DFT results

a trigonal GaCo3Fe2(11-20) slab (P-3m1) was studied in r2SCAN, where its vacuum work function equals 4.77 eV.

The (3 1 1) surface of brunogeierite (iron(II) orthogermanate) was studied in r2SCAN, where its surface energy γ equals 0.78 J m⁻².

Within r2SCAN, double perovskite TaScSr2O6 (P2_1/c) is found to have a formation enthalpy of -3.50 eV atom⁻¹.

The (110) surface of Mn5Ga3 (Cmmm) was studied in r2SCAN, where its surface energy γ equals 1.44 J m⁻².

Within r2SCAN, Al6Ge5 (R-3c) is found to have a lowest E_f (antisite pair) of 1.08 eV.

Gd2HgS4 (I-42d) was studied in r2SCAN, where its V/N equals 25.4 Å3/atom.

a hexagonal Zn5Eu(20-21) slab (P6/mmm) was studied in r2SCAN+rVV10, where its vacuum work function equals 3.61 eV.

monoclinic Cu16YbSr7Si8Se32 (C2) was studied in r2SCAN, where its formation enthalpy equals -0.84 eV atom⁻¹.

alpha-zirconium monosilicide (Pnma) was studied in r2SCAN, where its V/N equals 17.7 Å3/atom. As measured, ZrSi (Pnma) has a volume of 17.41 Å³/atom (diffraction).

monoclinic HfTlF5 (P2_1/c) was studied in r2SCAN, where its volumetric mass density equals 7.65 g/cm^3, its decomposition energy ΔE_d (compound minus competing phases) equals -19 meV per atom and its cohesion energy equals 5.35 eV atom⁻¹.

a rhombohedral CaCs4I6(01-12) slab (R-3c) was studied in r2SCAN+rVV10, where its surface energy γ equals 0.23 J m⁻².

Ag40PbSi7O32 (Cm) was studied in r2SCANh, where its calculated E_gap with SO coupling equals 1.32 eV, its volumetric mass density equals 7.60 g/cm^3 and its decomposition energy ΔE_d (compound minus competing phases) equals 22 meV per atom.